DFT results

compound; symmetry; case; theory; result; experimental value
HfCd; Pm-3m, #221; -; r²SCAN; "elastic shear modulus 37 GPa; Young's modulus (Y) 100 GPa"; -
CaMgNi4; F-43m; -; r²SCAN; "ρ_calc 5.93 g/cc; energy above the lowest-energy combination of other phases 7 meV/atom; energy of cohesion 3.87 eV per atom; DOS(EF) 0.71 per eV per atom"; -
Gd2Hf4O11; C222, #21; -; r²SCAN; magnetization M 0.00 μB/atom; -
namansilite (NaMnSi2O6); -; -; r2SCAN+U; bulk modulus B 129 GPa; -
Co3CrO4(OH)4; Pm, #6; -; r2SCAN+rVV10; magnetization M 0.00 μB/atom; -
Fe7Zn; Im-3m, #229; -; r²SCAN; atomic volume 11.9 A^3/atom; -
Li2In2GeSe6; Cc; -; DD-RSH-CAM with spin-orbit coupling; offset of the lowest direct gap above the band gap calculated with DD-RSH-CAM 0.00 eV; -
Cs2KCrCl6; Fm-3m, #225; -; r2SCAN+U; "ρ_calc 3.10 g/cc; energy above the lowest-energy combination of other phases -9 meV/atom"; -
Nd3Ni2CuGa3; P-62m, #189; -; PBE; atomic volume 19.6 A^3/atom; -
TaMoO4; P-1, #2; -; r²SCAN; "ρ_calc 8.21 g/cc; energy above the lowest-energy combination of other phases 25 meV/atom; energy of cohesion 6.73 eV per atom"; -
Sr4FeO5; Immm, #71; -; r2SCAN+rVV10; "maximum local magnetic moment 3.24 μ_B; magnetic polarization J 0.00 T; FM stabilisation energy against the most favourable competing order -129 meV per magnetic atom"; -
ErPdSb; P63mc; -; r2SCAN+rVV10; ΔHf -1.18 eV per atom; -
K3AlF6; I4/m, #87; -; HSE06; atomic volume 15.8 A^3/atom; -
Na2CrF4; P21/c; -; r2SCAN+U; atomic volume 12.6 A^3/atom; volume = 12.92 Å³/atom (diffraction)
rhombohedral CsGeBr3; -; start: r²SCAN; G0W0@r2SCAN; "lowest direct r2SCAN+G0W0 bandgap 2.20 eV; Eg,dir − Eg (G0W0 on r2SCAN) 0.00 eV"; -
(As4S4)(NH3)2; C2, #5; -; r2SCAN+D4; "ρ_calc 2.61 g/cc; energy above the lowest-energy combination of other phases 26 meV/atom"; -
Au2O3; Fdd2, #43; -; HSE06; computed smallest direct gap 2.86 eV; -
Ra4CuO5; Immm; -; r2SCAN+rVV10; magnetization M 0.00 μB/atom; -
Ra2WMoO6; I4/mmm; -; r2SCAN+U; bulk modulus B 162 GPa; -
NaMgZr2F11; Cm, #8; -; r²SCAN; "ρ_calc 3.48 g/cc; energy above the lowest-energy combination of other phases -1 meV/atom; energy of cohesion 5.48 eV per atom"; -
GdCuGa3; I4mm, #107; -; r²SCAN; atomic volume 17.8 A^3/atom; volume = 17.87 Å³/atom (293 K, diffraction)
Ag2RuOsO6; Imma; -; r²SCAN; magnetization M 0.01 μB/atom; -
BaAgO2Br; Fmmm, #69; -; r2SCAN+rVV10; ΔHf -1.51 eV per atom; -
MnBe4P; F-43m, #216; -; HSE06; computed energy band gap 0.00 eV; -